Computed values

* rhombohedral MnCoNi6 (space group No. 166): SevenNet-l3i5 (machine-learned potential) atomic volume 11.0 Å³ per atom
* trigonal HfNb2N3 (space group No. 164): DFT-LDA atomic volume 10.8 Å³ per atom
* orthorhombic KBiRu2O6 (space group No. 44), -4.5% [001] uniaxial strain: GGA-PBEsol atomic volume 11.8 Å³ per atom
* orthorhombic WTi3Si4 (space group No. 25), -0.5% [001] uniaxial strain: GGA-PBEsol atomic volume 14.5 Å³ per atom
* CdCu3Sn2O8 (space group Imm2): GGA-PBEsol atomic volume 12.1 Å³ per atom
* rhombohedral ScBi2TiO6 (space group No. 146), -1.5% equibiaxial strain in (0001): PET-MAD-S 1.6 (machine-learned potential) atomic volume 12.8 Å³ per atom
* monoclinic In2GaBP4 (space group No. 6): GGA-PBEsol atomic volume 20.0 Å³ per atom
* cubic CaSrSn2Se6 (space group No. 225): GGA-PBEsol atomic volume 28.6 Å³ per atom
* rhombohedral IrCo3Si4 (space group No. 146), +2% [0001] uniaxial strain: r²SCAN atomic volume 11.4 Å³ per atom
* tetragonal CSi3 (space group No. 115): DFT-LDA atomic volume 14.4 Å³ per atom
* monoclinic Li2Nb4O11 (space group No. 12), under 9 GPa: PBE+D3(BJ) atomic volume 11.7 Å³ per atom
* high-temperature tetragonal NbPO5: GGA-PBE atomic volume 12.6 Å³ per atom; vs experiment: NbPO5 (P4/n): volume 11.97 Å³/atom (diffraction)
* rhombohedral Sr2BiTaO6 (space group No. 148), +2% equibiaxial strain in (0001): GGA-PBEsol atomic volume 15.1 Å³ per atom
* antiperovskite Sc3SnC: GGA-PBEsol atomic volume 18.0 Å³ per atom
* tetragonal Li2LuCl5 (space group No. 87), -2.25% [110] uniaxial strain: WC atomic volume 22.3 Å³ per atom
* tetragonal CsNaSnN2 (space group No. 115): PET-OMat-S (machine-learned potential) atomic volume 22.6 Å³ per atom
* trigonal ScInAlN3 (space group No. 156): GGA-PBEsol atomic volume 10.7 Å³ per atom
* rhombohedral Mg2TiGeO6 (space group No. 146), +0.5% equibiaxial strain in (0001): GGA-PBE atomic volume 10.4 Å³ per atom
* rhombohedral SrSbFeMnO6 (space group No. 146): GGA-PBE atomic volume 12.1 Å³ per atom
* orthorhombic GaVO4 (space group No. 26), -3% equibiaxial strain in (001): GGA-PBE atomic volume 11.1 Å³ per atom
* rhombohedral CdZn4S5 (space group No. 160): PET-MAD-S 1.6 (machine-learned potential) atomic volume 20.7 Å³ per atom
* hexagonal TaSiC2 (space group No. 186), under 6 GPa: PET-OMAD-S (machine-learned potential) atomic volume 11.9 Å³ per atom
* trigonal InBN2 (space group No. 156): GGA-PBEsol atomic volume 10.4 Å³ per atom
* AlB2As3 (space group P-3m1): PBE+D3(BJ) atomic volume 16.2 Å³ per atom
* monoclinic Cd2HgZnSe4 (space group No. 8), +1% equibiaxial strain in (001): Stillinger-Weber (force field) atomic volume 26.8 Å³ per atom
* orthorhombic Ag3SBr (space group No. 42): GGA-PBEsol atomic volume 21.3 Å³ per atom
* trigonal Mo2S3Te (space group No. 156): vdW-DF-C09 atomic volume 19.0 Å³ per atom
* In2O (space group Pn-3m), at 2 GPa: DFT-LDA atomic volume 19.7 Å³ per atom
* orthorhombic Ge7Si (space group No. 31): r²SCAN atomic volume 22.4 Å³ per atom
* Pb3S2Se (space group P-3m1): optB88-vdW atomic volume 27.7 Å³ per atom
* tetragonal Na4SSe (space group No. 123), +2% equibiaxial strain in (001): DFT-LDA atomic volume 23.9 Å³ per atom
* orthorhombic Sr2AuC (space group No. 63): DFT-LDA atomic volume 23.3 Å³ per atom